Simulation summary

| Crystal | Space group | Case | Theory | Remark | Result | measured |
|---|---|---|---|---|---|---|
| As4 Hf1 Ir3 Rh3 | #38 | +1% (100) biaxial strain | PBE | doubtful | longest distance from Ir to its first shell of neighbours 2.952 Å | - |
| Al3 Cu2 Pt1 | #42 | pressure: 1.5 GPa | r2SCAN | - | volume 14 Å³/atom | - |
| Ge1 S4 Sb2 | #119 | - | PBE | without LO-TO splitting | highest zone-center phonon frequency 220 cm-1 | - |
| As1 Br1 Zn2 | #160 | - | LDA | - | volume 24 Å³/atom | - |
| Al2 Ga3 In1 P6 | #115 | -2% (110) biaxial strain | LDA | - | computed band gap 1.1 eV | - |
| elpasolite cesium sodium lanthanum chloride | - | - | PBE | - | volume 34 Å³/atom | - |
| Al1 Ga1 N2 | #6 | +2.4% (010) biaxial strain | revPBE+D3(BJ) | - | computed band gap 2.6 eV | - |
| Cr1 F5 In1 | #71 | - | RPBE | - | density of states within about 0.2 eV of the Fermi level 0.114 states/eV per atom; spin polarisation near the Fermi level 100 %; largest spin moment on one atom 3.738 μB | - |
| HZO (HfZrO4) | #115 | - | PBE | - | lowest optical phonon at the zone centre (negative if imaginary) 42.73 cm⁻¹ | - |
| Mo1 S4 Ti1 | #187 | pressure: 0.5 GPa | PBE+D3(BJ) | - | lattice constant a 3.213 Å; lattice constant c 11.81 Å; density 4.279 g/cm³; mean distance to the nearest neighbour 2.407 Å; mean distance from the Ti site to its 6 nearest neighbours 2.402 Å | - |
| 3C-aluminum nitride | - | - | PBE+D3(BJ) | - | Poisson's ratio (Hill average) 0.240; Vickers hardness (empirical estimate) 18.62 GPa; longitudinal speed of sound in a polycrystal 10.51 km/s; transverse speed of sound in a polycrystal 6.143 km/s; elastic Debye temperature 928.7 K | AlN (P63mc): Poisson's ratio = 0.24 (ceramic), Knoop hardness = 12 GPa (295 K), longitudinal speed of sound = 10.73 km/s (ceramic, sample density 3.254 g/cm3), Debye temperature = 950 K; AlN (wurtzite, P63mc): transverse speed of sound = 6333 m/s, or 6.333 km/s |
| isoferroplatinum (Pt3Fe) | - | - | r2SCAN | not the ground state | volume 15 Å³/atom | volume = 14.42 Å³/atom (diffraction) |